Q: What does SevenNet-0 (machine-learned potential) give for Sc4HfTaCo6 (space group I4/mmm)?
A: The isotropic shear modulus μ (Hill approximation) is 26.33 GPa, the E_Hill is 73.99 GPa, the elastic stiffness coefficient c11 is 177.3 GPa, the elastic stiffness coefficient c12 is 109.6 GPa, the elastic stiffness coefficient c13 is 110.1 GPa and the elastic stiffness coefficient c33 is 159.8 GPa.

Q: What does PET-OMat-S (machine-learned potential) give for K2LiSb (space group R3m)?
A: The isotropic shear modulus μ (Hill approximation) is 7.96 GPa, the E_Hill is 18.89 GPa, the elastic stiffness coefficient c11 is 33.03 GPa, the elastic stiffness coefficient c12 is 9.01 GPa, the elastic stiffness coefficient c13 is 4.52 GPa and the elastic stiffness coefficient c33 is 8.60 GPa.

Q: What does SevenNet-0 (machine-learned potential) give for ScAuAg2 (space group P4mm)?
A: The isotropic shear modulus μ (Hill approximation) is 19.32 GPa, the E_Hill is 54.15 GPa, the elastic stiffness coefficient c11 is 116.8 GPa, the elastic stiffness coefficient c12 is 90.55 GPa, the elastic stiffness coefficient c13 is 86.29 GPa and the elastic stiffness coefficient c33 is 89.18 GPa.

Q: What does PBEsol give for K3RbBeP2 (space group R3m)?
A: The isotropic shear modulus μ (Hill approximation) is 8.89 GPa, the E_Hill is 22.95 GPa, the maximum phonon frequency at Γ (simulation cell) is 853.8 cm⁻¹, the mixing enthalpy with respect to R-3m Rb4BeP2 and R-3m K4BeP2 is 5.205 meV atom⁻¹, the ν_VRH is 0.290 and the longitudinal sound velocity v_l (polycrystalline) is 3.862 km/s.

Q: What does MACE-MPA-0 (machine-learned potential) give for Pd2Ag3 (space group C2/m)?
A: The isotropic shear modulus μ (Hill approximation) is 38.26 GPa, the E_Hill is 102.7 GPa, the ν_VRH is 0.343, the longitudinal sound velocity v_l (polycrystalline) is 3.885 km/s, the polycrystalline shear wave velocity is 1.901 km/s and the Debye temperature (elastic) is 248.1 K.

Task: estimate the PBEsol result for CuAlSiSe4 (space group I-4).
Answer: isotropic shear modulus μ (Hill approximation) 29.34 GPa, E_Hill 73.01 GPa, elastic stiffness coefficient c11 72.96 GPa, elastic stiffness coefficient c12 35.10 GPa and elastic stiffness coefficient c13 34.96 GPa

Q: What does PBEsol give for In4NPAs2 (space group P-4m2)?
A: The isotropic shear modulus μ (Hill approximation) is 28.98 GPa, the E_Hill is 76.48 GPa, the elastic stiffness coefficient c11 is 117.8 GPa, the elastic stiffness coefficient c12 is 40.86 GPa, the elastic stiffness coefficient c13 is 56.78 GPa and the elastic stiffness coefficient c33 is 91.48 GPa.

Q: What does rVV10 give for W2TiMoS8 (space group P3m1)?
A: The isotropic shear modulus μ (Hill approximation) is 32.04 GPa, the E_Hill is 80.74 GPa, the elastic stiffness coefficient c11 is 198.4 GPa, the elastic stiffness coefficient c12 is 55.81 GPa, the elastic stiffness coefficient c13 is 12.37 GPa and the elastic stiffness coefficient c33 is 56.05 GPa.

Task: estimate the PBEsol result for GaN (space group P4_2/mnm).
Answer: isotropic shear modulus μ (Hill approximation) 88.42 GPa, E_Hill 227.1 GPa, elastic stiffness coefficient c11 261.6 GPa, elastic stiffness coefficient c12 120.3 GPa and elastic stiffness coefficient c13 116.0 GPa
When GaN (P63mc) is measured, the shear modulus is 123 GPa (isotropic average of measured elastic constants). When GaN (wurtzite, P63mc) is measured, the Young's modulus is 287 GPa.

Q: What does PET-OMat-S+D3(BJ) (machine-learned potential) give for Mg4Zn4S7Se (space group P3m1)?
A: The isotropic shear modulus μ (Hill approximation) is 21.40 GPa, the E_Hill is 57.80 GPa, the elastic stiffness coefficient c11 is 96.85 GPa, the elastic stiffness coefficient c12 is 50.83 GPa, the elastic stiffness coefficient c13 is 43.11 GPa and the elastic stiffness coefficient c33 is 113.2 GPa.

Q: What does PET-OMat-S (machine-learned potential) give for Ta3Nb3C4 (space group Amm2)?
A: The isotropic shear modulus μ (Hill approximation) is 106.2 GPa, the E_Hill is 279.8 GPa, the maximum phonon frequency at Γ (simulation cell) is 531.7 cm⁻¹, the mixing enthalpy with respect to P4/mbm Nb3C2 and P4/mbm Ta3C2 is 1.905 meV atom⁻¹, the ν_VRH is 0.317 and the longitudinal sound velocity v_l (polycrystalline) is 5.811 km/s.

Task: estimate the PET-OMAD-S (machine-learned potential) result for MgBePb2P4 (space group I-4).
Answer: isotropic shear modulus μ (Hill approximation) 27.13 GPa, E_Hill 70.61 GPa, elastic stiffness coefficient c11 78.94 GPa, elastic stiffness coefficient c12 47.82 GPa, elastic stiffness coefficient c13 47.34 GPa and elastic stiffness coefficient c33 91.60 GPa

Task: estimate the PET-OMat-S (machine-learned potential) result for Tl2AgIrCl6 (space group P-3m1).
Answer: isotropic shear modulus μ (Hill approximation) 3.41 GPa, E_Hill 9.18 GPa, elastic stiffness coefficient c11 17.78 GPa, elastic stiffness coefficient c12 8.08 GPa, elastic stiffness coefficient c13 3.28 GPa and elastic stiffness coefficient c33 24.44 GPa

Task: estimate the MACE-MPA-0 (machine-learned potential) result for Pb2Zn2S3Te (space group Pm).
Answer: isotropic shear modulus μ (Hill approximation) 9.56 GPa, E_Hill 26.45 GPa, ν_VRH 0.384, longitudinal sound velocity v_l (polycrystalline) 2.946 km/s, polycrystalline shear wave velocity 1.280 km/s and Debye temperature (elastic) 142.8 K

Q: What does PBEsol give for Rb2SiH6 (space group Fm-3m)?
A: The isotropic shear modulus μ (Hill approximation) is 10.83 GPa, the E_Hill is 27.33 GPa, the elastic stiffness coefficient c11 is 32.72 GPa, the elastic stiffness coefficient c12 is 12.31 GPa and the elastic stiffness coefficient c44 is 11.27 GPa.

Task: estimate the r²SCAN result for NaCl-type RbI.
Answer: isotropic shear modulus μ (Hill approximation) 5.52 GPa, E_Hill 14.19 GPa, elastic stiffness coefficient c11 27.60 GPa, elastic stiffness coefficient c12 2.76 GPa, elastic stiffness coefficient c44 2.98 GPa and ν_VRH 0.286
Measurements on it find a shear modulus of 5 GPa, a Young's modulus of 13 GPa (polycrystal, 298 K), a C11 of 25.73 GPa (NaCl type, single crystal, 298 K, adiabatic), a C12 of 3.6 GPa, a C44 of 2.78 GPa (on a single crystal) and a Poisson's ratio of 0.298 (rock salt, 300 K, Hill average of measured single-crystal constants, ultrasonic pulse).